Task: estimate the PET-MAD-S 1.6 (machine-learned potential) result for the (010) surface of TiSi (space group Cmmm) (t_film = 6.1 Å).
Answer: γ_surf 1.3 J m⁻²

Q: What does r2SCAN give for a neutral vacant tellurium site (site 4 of 4) in ordered W0.25Mo0.75Te2 (space group P-6m2) (36-atom supercell)?
A: The calculated maximum bandgap in the neighbourhood of the Fermi energy is 0.495 eV and the calculated E_gap (HOMO-LUMO) is 0.495 eV.

Q: What does PET-OMAD-S (machine-learned potential) give for W substituting for Zr in ZrTi3Si4 (space group Pm) (1 in 4)?
A: The substitutional energy is 1.7 eV.

Q: What does HSE06@PBE give for the (11-20) surface of AlBP2 (space group P3m1) (13.9 Å film)?
A: The electron affinity is 3.8 eV.

Q: What does SevenNet-0 (machine-learned potential) give for ordered Sc0.5Al0.5N (space group P4/mmm)?
A: The highest phonon frequency at q = 0 for the cell used in the calculation is 647.3 1/cm and the mixing energy relative to ScN and AlN in the Fm-3m structure is 166.1 meV per atom.

Q: What does r2SCAN give for a (110) film of MgAg2La (about 10 Å thick (on the ordered crystal's own axes), with Ca for the outermost La)?
A: The calculated bandgap is 0.0 eV.

Q: What does PBE give for a neutral Si vacancy in beta-Si3N4 (space group P63/m) (28-atom cell) (remark: doubtful: the moment doesn't fit the electron count, so bands are partly filled on this k-mesh)?
A: The M_tot per cell is 3.881 Bohr magnetons and the largest atomic spin magnetic moment is 0.649 Bohr magnetons.

Q: What does SCAN give for a thin (100)-oriented layer of TiCu (thickness ≈ 8 Å)?
A: The work function Φ is 3.6 eV.

Task: estimate the r²SCAN+rVV10 result for an atomically thin sheet of SnBiSbTe4 (space group R3m) (layer count 2) (remark: doubtful).
Answer: electron affinity 4.4 eV

Task: estimate the PET-OMat-S (machine-learned potential) result for In4PSbAs2 (space group Pmm2).
Answer: longitudinal acoustic velocity (polycrystalline average) 3.906 km s⁻¹, shear sound speed (polycrystalline) 2.178 km s⁻¹ and Debye temperature derived from elastic moduli 231.4 K

Q: What does PBEsol give for the (100) surface of TiNbO4 (space group Cmmm) (t_film = 13.1 Å) (remark: doubtful: it includes the strain energy of another functional's geometry)?
A: The γ_surf is 0.8 J m⁻².

Task: estimate the PBE result for ordered W0.25Mo0.75 (space group P4/mmm).
Answer: DOS within ~0.2 eV of E_F 0.520 states/eV per atom and average Fermi velocity 4.705 10⁵ m/s

Task: estimate the PBEsol result for the (110) surface of zinc-blende CdSe (space group F-43m) (t_film = 6.6 Å).
Answer: ionization potential 5.6 eV
Experiment gives CdSe (phase not stated) an ionisation energy of 6.62 eV (single crystal, (110) face, 1x1 surface).

Q: What does PBE+D3(BJ) give for RbInBr4 (space group P21/c) (remark: doubtful: it includes the strain energy of another functional's geometry)?
A: The enthalpy of formation is -1.4 eV per atom.

Task: estimate the PBE+D3 result for In2Al2As3P (space group Fmm2).
Answer: calculated maximum bandgap in the neighbourhood of the Fermi energy 0.702 eV and calculated E_gap (HOMO-LUMO) 0.702 eV

Task: estimate the PBE+D3(BJ) result for the (100) surface of Mg3SSeTe (space group Imm2) (4.3 Å film) (remark: doubtful: it includes the strain energy of another functional's geometry).
Answer: γ_surf 0.6 J m⁻²

Task: estimate the PBEsol result for a chromium atom occupying a vanadium lattice site in TiVO4 (space group Cmmm) (on 1 of 4 sublattice sites).
Answer: cell length a 6.428 Å, unit-cell edge length b 6.478 Å, length of lattice vector c 2.887 Å, average bond length at the dopant site (6 nearest neighbors) 1.943 Å and relative change in volume per atom -0.222 %

Task: estimate the PBE result for a neutral hydrogen interstitial in TaGe2 (space group P3212) (27-atom supercell).
Answer: DOS within ~0.4 eV of E_F 0.326 states/eV per atom

Q: What does PBEsol give for a thin (100)-oriented layer of CaSi (thickness of about 11 Å, with substitution of the outermost Ca by Y)?
A: The mean nearest-neighbour distance is 2.711 Å, the thickness excluding van der Waals radii is 8.794 Å and the nearest-neighbour distance from a substitution site to the rest of the slab is 2.910 Å.

Q: What does AM05 give for an iron atom occupying a nickel lattice site in NiSb3 (space group Im-3) (doped with 25% iron)?
A: The DOS within ~0.4 eV of E_F is 0.422 states/eV per atom.

Task: estimate the r²SCAN+rVV10 result for an atomically thin sheet of BiSbTe3 (space group R3m) (1 layer thick) (remark: doubtful).
Answer: electron affinity 4.3 eV

Q: What does LDA give for an atomically thin sheet of rhombohedral GeSe (1 layer thick) (remark: doubtful)?
A: The electron affinity is 3.7 eV.
In experiments on GeSe (Pnma), the electron affinity is 4.27 eV (ionisation energy less the band gap).

Task: estimate the PET-OMat-S (machine-learned potential) result for NbMoSn2S5Se3 (space group Cm) (remark: doubtful: it includes the strain energy of another functional's geometry).
Answer: mixing energy relative to Nb2Sn2S5Se3 and Mo2Sn2S5Se3 in the Cm structure -2.369 meV per atom

Task: estimate the PBE result for the (11-20) surface of GaAlSb2 (space group R3m) (4.4 Å film).
Answer: electron affinity 3.8 eV

Q: What does PBEsol give for LiSbS2 (space group C2/c) (in-plane biaxial strain of +0.5%, (100)-oriented, i.e. {112} in the tetragonal setting)?
A: The cell length a is 7.589 Å, the unit-cell edge length b is 7.634 Å and the length of lattice vector c is 6.645 Å.
Measurements on LiSbS2 (C2/c) find a = 8.021, b = 7.924, c = 6.699 Å (293 K, powder X-ray diffraction, on the paper's own axes).

Q: What does PBEsol give for ordered Si0.5Sn0.5 (space group Fm-3m)?
A: The compression modulus is 76 GPa.

Task: estimate the LDA result for the (110) surface of AlSb (t_film = 19.5 Å).
Answer: mean nearest-neighbour distance 2.635 Å, height difference between the highest and lowest nuclei in the film 17.79 Å and minimum nearest-neighbour distance 2.615 Å

Task: estimate the LDA result for a thin (001)-oriented layer of ZrSiO4 (thickness of about 8 Å, with substitution of the outermost O by Se).
Answer: electron affinity 4.5 eV

Task: estimate the HSE06@PBE result for a sodium atom occupying a potassium lattice site in K2PdCl4 (space group P4/mmm) (on 1 of 8 sublattice sites) (remark: doubtful).
Answer: calculated maximum bandgap in the neighbourhood of the Fermi energy 2.938 eV
In the lab, undoped K2PdCl4 (P4/mmm) shows an optical gap of 1.83 eV (single crystal, 8 K, optical absorption).

Task: estimate the PBEsol result for a neutral vacant nitrogen site (site 1 of 3) in Ga2NP (space group P3m1) (36-atom supercell).
Answer: mean outward relaxation of the nearest neighbours around the defect 0.044 Å and displacement d_max of the most displaced host atom 0.306 Å

Task: estimate the AM05 result for an antimony atom occupying a tungsten lattice site (site 2 of 2) in ordered W0.5Mo0.5N (space group P3m1) (on 1 of 8 sublattice sites).
Answer: DOS within ~0.4 eV of E_F 0.464 states/eV per atom

Q: What does PBE+D3(BJ) give for ordered AlSe0.5S0.5 (space group P3m1)?
A: The mean atomic volume is 23 Å³ per atom.